DFT results

WPt in #129 by HSEsol => Debye temperature Θ<sub>D</sub> from the average sound velocity 310.3 K
CsYSe2 in R-3m by PET-OMAD-S (machine-learned potential) => bulk elastic modulus 37 GPa
Ba<sub>2</sub>SrSb<sub>2</sub> in #164 by GGA-PBEsol => lowest zone-centre optic mode frequency (negative when imaginary) 59.01 cm^-1, direction-averaged lattice contribution to the thermal conductivity at 300 K 1.046 W/mK, κ<sub>ph</sub>(300 K) perpendicular to the c axis 0.985 W/mK, lattice thermal conductivity κ<sub>L</sub> along c at 300 K 1.167 W/mK, isotropic average of the lattice thermal conductivity tensor at 300 K in the absence of isotopic disorder 1.047 W/mK
Mg2Al2Te4Se in P-3m1, +1% uniaxial strain along [1-100] by DFT-LDA => calculated VBM–CBM gap 0.77 eV
AgSbSe in #62 by PET-MAD-S 1.6 (machine-learned potential) => atomic volume 29.4 Å^3/atom
HfTi<sub>4</sub>S<sub>4</sub>Se<sub>6</sub> in #156, uniaxial strain ε = -2.4% along [1-100] by r2SCAN+rVV10 => density of states N(E) averaged over approximately E<sub>F</sub> ± 0.4 eV 0.279 states/eV per atom
Ga<sub>2</sub>Se<sub>3</sub> in #109 by r2SCAN meta-GGA => atomic volume 28.2 Å^3/atom [experiment: Ga2Se3 (Cc): volume 24.56 Å³/atom (diffraction)]
EuCuSF in #129 by HSE06 hybrid DFT => calculated VBM–CBM gap 2.12 eV
TiNiPt<sub>5</sub> in #123 by r2SCAN meta-GGA => lattice constant a 3.912 Å, unit-cell parameter c 7.067 Å, density 16.61 g/cc, mean nearest-neighbour (NN) spacing 2.589 Å
Na2SrSbH in P4/mmm by MN12-SX => calculated lowest direct band-gap energy E<sub>dir</sub> 1.936 eV
MgCdSeS in #7 by RS-DDH => calculated VBM–CBM gap 2.95 eV
orthorhombic VIr, uniaxial strain ε = -1% along [100] by HSE06 hybrid DFT => calculated VBM–CBM gap 0.00 eV
HfZrO<sub>4</sub> in #88 by MS0 => formation energy -3.70 eV atom⁻¹
BaCa<sub>2</sub>FeO<sub>5</sub> in #71 by HSE06 hybrid DFT => magnetization M 0.44 μ_B/atom
Fe<sub>2</sub>C in #140 by r2SCAN+rVV10 => formation energy 0.41 eV atom⁻¹ [experiment: Fe2C (phase not stated): formation enthalpy 20.6 kJ/mol (298 K)]
LiS<sub>8</sub> in #2, pressure: 6 GPa by HSE06+D3(BJ) (remark: without LO-TO splitting) => top zone-centre optical mode 759 cm^-1